First-principles data

compound  symmetry  case  method  remark  result  measured
w-BN  P6_3mc, no. 186  -  DFT (PBE)  -  lowest optical phonon frequency at Γ (imaginary shown as negative) 475.1 1/cm  -
cubic BaGd  Pm-3m, no. 221  under biaxial strain of -2% in the (001) plane  DFT (LDA)  doubtful  near-Fermi-level density of states (DOS, window half-width ≈ 0.2 eV) 3.466 states/eV per atom; degree of spin polarisation around E_F -49.95 %  -
cotunnite HfO2  Pnma  at 4.5 GPa  DFT (PBEsol)  -  average volume per atom 9.6 Å³ per atom  HfO2 (P21/c) at ambient pressure: volume = 11.53 Å³/atom (diffraction)
Li3N  P6/mmm  -0.5% biaxial strain in the (0001) plane  DFT (PBEsol)  -  average volume per atom 10.8 Å³ per atom  unstrained Li3N (P6/mmm): volume = 11.36 Å³/atom (diffraction)
Ca2CrOF6  Cc  -  PBE+U  -  unit-cell parameter a 10.81 angstrom; unit cell dimension b 8.044 angstrom; c-axis lattice parameter 6.689 angstrom; interaxial angle β in the conventional cell 118.6 °  -
rhombohedral K4LiF5  R-3m, no. 166  -  DFT (PBEsol)  -  formation energy from the elements -2.69 eV atom⁻¹  -
TaVMoP3  P-6  -  PET-OMAD-S (machine-learned potential)  -  bulk modulus B 197 GPa  -
tetragonal PbTi2GeO6  P4mm, no. 99  -  DFT (PBEsol)  doubtful: the cell is unstable against strain in DFT  elastic stiffness constant C11 243.7 GPa; elastic stiffness constant C12 47.17 GPa; elastic stiffness constant C13 59.65 GPa; elastic stiffness constant C33 46.45 GPa; elastic stiffness constant C44 23.37 GPa  -
orthorhombic La4BiSb  Cmmm, no. 65  -  DFT (PBEsol)  doubtful: it includes the strain energy of another functional's geometry  ΔE relative to the I4mm configuration 1.581 meV/atom  -
GeSiO4  F-43m  -  DFT (r2SCAN)  -  calculated band-gap energy 4.81 eV  -
monoclinic Sn3Ge2SiN8  Pm, no. 6  +1.5% [100] uniaxial strain, lateral dimensions fixed  DFT (PBE)  -  energy difference ΔE with respect to the unstrained lattice 1.543 meV/atom; uniaxial normal stress (compression negative) 2.540 GPa  -
SrBaZr2O6  P4/mmm  +1.5% uniaxial strain along [100]  rigid-ion Morse (force field)  -  energy difference ΔE with respect to the unstrained lattice 3.453 meV/atom; uniaxial normal stress (compression negative) 4.921 GPa  -
cubic Cs3Sb  -  -  HSE06@PBE  -  calculated band-gap energy 1.54 eV  band gap = 1.6 eV (DO3)
monoclinic Ti2V2Si3Ge  Pm, no. 6  +2% [010] uniaxial strain  DFT (r2SCAN)  -  distance from silicon to the furthest atom in its first coordination sphere 2.781 angstrom; mean ε_trans -0.662 %  -
Cd2ZnTe3  I-4m2  -3% biaxial strain in the (001) plane, other dimensions held  PW91  -  energy difference ΔE with respect to the unstrained lattice 15.84 meV/atom; mean in-plane stress (negative in compression) -2.749 GPa  -
monoclinic Pb2HfRuO6  C2/m, no. 12  -  DFT (LDA)  doubtful: it includes the strain energy of another functional's geometry  formation energy from the elements -2.02 eV atom⁻¹  -